Calculated properties

* Co1 Ge2 La1 (Cmcm, #63): r²SCAN compression modulus 94 GPa
* LiInF4 (Pbcn): r²SCAN compression modulus 73 GPa
* Cr1 N3 Ti2 (C2/m, #12): r²SCAN compression modulus 281 GPa
* Ge1 La1 Sc1 (P4/nmm, #129): r²SCAN compression modulus 63 GPa
* cubic perovskite RbMgF3 (Pm-3m): r²SCAN compression modulus 77 GPa
* As2 Cs1 Ga1 Li1 Na1 (Pbcm, #57): r²SCAN compression modulus 21 GPa
* Ag5 O8 V2 (P1, #1): r²SCAN compression modulus 54 GPa
* La6 Na1 O9 (R-3m, #166): r²SCAN compression modulus 82 GPa
* BaGd2O4 (Pnma): r²SCAN compression modulus 117 GPa
* Ba2 Cu11 Li4 (P-3m1, #164): r2SCAN+rVV10 compression modulus 32 GPa
* Ga4 Li3 Se8 (P-4, #81): r2SCAN+rVV10 compression modulus 33 GPa
* Ba3SnO (Imma): r2SCAN+rVV10 compression modulus 42 GPa
* Ge2 Pd6 Te1 (P-62m, #189): r2SCAN+rVV10 compression modulus 152 GPa
* ordered Hf0.125Ti0.875N (Fm-3m, #225): r²SCAN compression modulus 291 GPa
* o-Zr3N4: r²SCAN compression modulus 206 GPa; vs experiment: Zr3N4 (I-43d): bulk modulus 217 GPa (give or take 20, corrected for porosity, by picosecond laser ultrasonics, on a porous, oxygen-bearing polycrystal)
* FeAl (Imma): r²SCAN compression modulus 138 GPa; vs experiment: FeAl (Pm-3m): bulk modulus 138 GPa (298 K, isothermal)
* O6 Sb2 Sr3 (R-3, #148): r²SCAN compression modulus 72 GPa
* HfTaO3N (P21/c): r²SCAN compression modulus 255 GPa
* Be2 Si1 Ta3 (Cmcm, #63): r²SCAN compression modulus 210 GPa
* Mn2 Si1 (I4/mmm, #139): r²SCAN compression modulus 119 GPa
* Y3InS (Pnma): r2SCAN+rVV10 compression modulus 68 GPa
* Ge3 Rh1 Sr1 (I4mm, #107): r²SCAN compression modulus 90 GPa
* Y2Cu5Be2Al3 (Pmmn): r²SCAN compression modulus 112 GPa
* B4 Cr2 Ti1 (Immm, #71), without spin polarization: r²SCAN compression modulus 293 GPa
* MgAu2HfO4 (C2/c): r²SCAN compression modulus 137 GPa
* Ba2 La12 Pd1 Te13 (R-3, #148): r2SCAN+rVV10 compression modulus 53 GPa
* BaSr2Ca2Si2N6 (C2/c): r²SCAN compression modulus 89 GPa
* Mn2GeO6 (P42/mnm): r2SCAN+U compression modulus 249 GPa
* Hf3 O12 Sc4 (P-1, #2): r²SCAN compression modulus 162 GPa
* As7 I1 Sr2 (P213, #198): r²SCAN compression modulus 29 GPa
* Ba1 O3 Th1 (Pnma, #62): r2SCAN+rVV10 compression modulus 120 GPa
* As1 Cs1 S2 (C2/m, #12): r2SCAN+rVV10 compression modulus 17 GPa